Computed values

ThRe₂B₂C (#71), without spin polarization; r2SCAN meta-GGA; theoretical band gap 0.00 eV
tetragonal Sr$_{2}$MgWO$_{6}$; DD-r2SCANH with spin-orbit coupling; theoretical band gap 5.46 eV; vs expt.: optical gap = 3.6 eV (at room temperature, from the onset of optical absorption)
Cs$_{2}$SrCl$_{4}$ (I$\bar{4}$2d); r2SCAN+rVV10; theoretical least direct gap 5.42 eV
RbNbO$_{2}$Br$_{2}$ (Amm2); r2SCAN meta-GGA; net moment 0.00 μB/atom
Tc$_{2}$OsZn (Fm$\bar{3}$m); r2SCAN meta-GGA; density 13.30 g/cm³; energy above competing phases 373 meV/atom; cohesive energy 5.26 eV/atom; states at Fermi level 1.08 per eV per atom
Ge$_{3}$(BO$_{3}$)$_{2}$ (R$\bar{3}$c); r2SCAN+rVV10; energy of formation -1.66 eV/atom
NaCuTe$_{2}$ (I$\bar{4}$m2); r2SCAN+rVV10; net moment 0.00 μB/atom
PtAuZn$_{2}$ (P4/mmm); r2SCAN meta-GGA; density 14.57 g/cm³; energy above competing phases 16 meV/atom; cohesive energy 3.43 eV/atom; states at Fermi level 0.25 per eV per atom
Ca2AuN (Cmcm); r2SCAN+rVV10; net moment 0.00 μB/atom
Pd$_{5}$AgP (P4/mmm); r2SCAN meta-GGA; energy of formation -0.30 eV/atom
Sr2Pd2Cd (Immm); r2SCAN meta-GGA; mean ε2 of the transitions between bands from 800 to 2500 nm 23.3; mean absorption of a small sphere in water from 700 to 1350 nm 8.6 μm² per μm³; mean absorption of a small sphere in water from 400 to 700 nm 29.8 μm² per μm³
NaScSe$_{2}$ (R$\bar{3}$m); r2SCAN+rVV10; density 4.15 g/cm³; energy above competing phases -143 meV/atom; cohesive energy 4.54 eV/atom
AgNO$_{3}$·H$_{2}$O (P1); r2SCAN+D4; net moment 0.00 μB/atom
spinel CdAl$_{2}$O$_{4}$ (Fd$\bar{3}$m); a calculation of effective masses (r2SCAN on HSE06's structure, without spin-orbit coupling); mean hole mass 1.53 mₑ; density-of-states mass of the electrons 0.34 mₑ; electron mass in the lightest direction 0.35 mₑ; electron mass in the heaviest direction 0.35 mₑ; electrons' distance to the next band at their edge 4.28 eV; density-of-states mass of the holes 7.73 mₑ
Li$_{6}$SrIr (R$\bar{3}$m); r2SCAN meta-GGA; net moment 0.00 μB/atom
Cs2PdCl6 (P-3m1); r2SCAN+rVV10; energy of formation -1.49 eV/atom